First-principles data

DFT (r2SCAN) run on NbIr3Si2 in P4/mmm finished: volume = 14 Å³ per atom
DFT (PBEsol) run on post-titanite CaGe2O5 finished: volume = 11 Å³ per atom; vs lab value: CaGe2O5 (P1): volume = 11.28 Å³/atom (diffraction)
DFT (r2SCAN) run on Pd2AuAgSn4 in P-3m1, #164 finished: volume = 21 Å³ per atom
PET-OMat-S (machine-learned potential) run on HgZn3S3Te in P3m1, #156 finished: volume = 24 Å³ per atom
MACE-MPA-0 (machine-learned potential) run on Na2Li4W3O12 in P-1, #2 finished: volume = 16 Å³ per atom
DFT (PBEsol) run on KPtO6I in P312 finished: volume = 16 Å³ per atom
SevenNet-l3i5 (machine-learned potential) run on Co5Pd in P-3m1, #164 finished: volume = 12 Å³ per atom
PBEsol+D3(BJ) run on delta-GaSe in P63mc finished: volume = 23 Å³ per atom; vs lab value: volume = 24.41 Å³/atom (diffraction)
PET-MAD-S 1.6 (machine-learned potential) run on Sc6RuGe2 in P-62m, #189 finished: volume = 20 Å³ per atom
r²SCAN+D3(BJ) run on AgCuIn2Se4 in I-42m, #121 finished: volume = 26 Å³ per atom
DFT (r2SCAN) run on CsVS2 in C2/c, #15 finished: volume = 30 Å³ per atom
DFT (PBEsol) run on Rb2CuAuCl2Br4 in I4/mmm, #139 finished: volume = 29 Å³ per atom
PET-OMat-S (machine-learned potential) run on Hf2TiVMo8 in P-4m2 finished: volume = 17 Å³ per atom
DFT (PBEsol) run on CdSiSb2 in I-42d finished: volume = 30 Å³ per atom
DFT (r2SCAN) run on CeCu2Si2 in I4/mmm, #139 finished: volume = 16 Å³ per atom; vs lab value: volume = 16.59 Å³/atom (198 K, diffraction)
DFT (LDA) run on Cu2CdGeSSe3 in Cm finished: volume = 22 Å³ per atom
EAM (force field) run on Pd5Au7 in C2/m, #12 finished: volume = 16 Å³ per atom
DFT (r2SCAN) run on CuGa3AsPTe2 in I212121 finished: volume = 24 Å³ per atom
hybrid DFT (HSE06) run on Sc4TeSe5 in C2, #5 finished: volume = 25 Å³ per atom
DFT (PBEsol) run on NiAuSn4 in P21/c, #14 finished: volume = 22 Å³ per atom
PET-OMat-S (machine-learned potential) run on Ni2Pt2TiSi3 in P2, #3 finished: volume = 13 Å³ per atom
MACE-MPA-0 (machine-learned potential) run on Cd3HgMg2O6 in P1 finished: volume = 15 Å³ per atom
DFT (r2SCAN) run on InAl2P2As in Cm, #8 finished: volume = 23 Å³ per atom
DFT (PBEsol) run on VMo3B4 in Pm, #6 finished: volume = 10 Å³ per atom
PET-OMat-S (machine-learned potential) run on NiCu8 in I4/mmm, #139 finished: volume = 12 Å³ per atom
PET-OMAD-S (machine-learned potential) run on AlPtPd2 in C2/m, #12 finished: volume = 14 Å³ per atom
DFT (LDA) run on Zr3Co2Ag in P4/mmm, #123 finished: volume = 16 Å³ per atom
PET-OMAD-S (machine-learned potential) run on NbW4Mo2 in Fmm2 finished: volume = 16 Å³ per atom
DFT (r2SCAN) run on Nb2AuC in R3m, #160 finished: volume = 15 Å³ per atom
hybrid DFT (HSE06) run on Ta6Nb in R-3, #148 finished: volume = 18 Å³ per atom
PET-OMat-S (machine-learned potential) run on Nb6Mo5Rh in Immm, #71 finished: volume = 17 Å³ per atom
DFT (r2SCAN) run on IrNiO4 in I41md, #109 (remark: doubtful) finished: volume = 10 Å³ per atom